{"compound": "VMo2TaC4", "space_group": "R3m", "system": "-4.5% biaxial strain in the (10-10) plane", "method": "PET-OMAD-S (machine-learned potential)", "average volume per atom [A^3/atom]": 9.5}
{"compound": "Y₃Sc₄N₇", "space_group": "C2/m", "system": "C2/m order with 48% unlike pairs", "method": "DFT-PBE", "average volume per atom [A^3/atom]": 12.9}
{"compound": "Sn₂Ge₅Si", "space_group": "Aem2", "method": "SevenNet-l3i5+D3(BJ) (machine-learned potential)", "average volume per atom [A^3/atom]": 24.9}
{"compound": "CaCO3", "space_group": "Pnma", "system": "+0.8% biaxial strain in the (001) plane", "method": "DFT-r2SCAN", "average volume per atom [A^3/atom]": 12.5, "measured": "unstrained CaCO3 (Pnma): volume 11.35 Å³/atom (diffraction)"}
{"compound": "MnFeNi6", "space_group": "P4/mmm", "system": "-0.8% biaxial strain in the (001) plane", "method": "DFT-PBE", "total magnetic moment per atom [μB per atom]": 1.23}
{"compound": "B4N3Sb", "space_group": "P-6m2", "method": "DFT (LDA)", "formation energy [eV per atom]": 1.08}
{"compound": "Li₂SbAsO₆", "space_group": "R-3", "system": "R-3 order with 100% unlike pairs", "method": "DFT-r2SCAN", "average volume per atom [A^3/atom]": 10.4}
{"compound": "Li₃Au", "space_group": "Fm-3m", "method": "PW91", "calculated band gap [eV]": 0.00}
{"compound": "ScIn2GaO6", "space_group": "R3", "method": "SevenNet-l3i5 (machine-learned potential)", "formation energy [eV per atom]": -2.09}
{"compound": "Ca₂OsO₄", "space_group": "Cmce", "method": "DFT-r2SCAN", "near-Fermi-level density of states (DOS, window half-width ≈ 0.4 eV) [states/eV per atom]": 0.251, "spin polarization P close to the Fermi level [%]": -47.73, "maximum spin magnetic moment on a single atom [μ_B]": 1.501}
{"compound": "YSc2In2N5", "space_group": "R3m", "system": "+2% biaxial strain in the (0001) plane", "method": "DFT-PBEsol", "E_strained − E_unstrained [meV per atom]": 12.20, "average in-plane stress (tensile positive) [GPa]": 7.802}
{"compound": "Ag₂InGaTe₄", "space_group": "Fmm2", "method": "SevenNet-l3i5 (machine-learned potential)", "average volume per atom [A^3/atom]": 33.5}